BaSnO3 (barium stannate) in Pnma by r2SCAN => average volume per atom 18.3 Å³ per atom [experimental value: BaSnO3 (Pm-3m): volume 13.87 Å³/atom (diffraction)]
SnGe in P-3m1 by SevenNet-0 (machine-learned potential) => average volume per atom 30.1 Å³ per atom